Computed values

K3Fe2Co10As36 (P-3)
functional: r2SCAN
formation energy from the elements: -0.30 eV per atom

brannerite-type MgV2O6
functional: r2SCAN+rVV10
formation energy from the elements: -2.70 eV per atom
experiment: formation enthalpy = -2200 kJ/mol, or -2.534 eV/atom (298 K, Kubaschewski's thermochemical tables)

BeAl2Si2O8 (#142)
functional: r2SCAN
formation energy from the elements: -3.10 eV per atom

PbHfO3 (#62)
functional: r2SCAN
formation energy from the elements: -2.75 eV per atom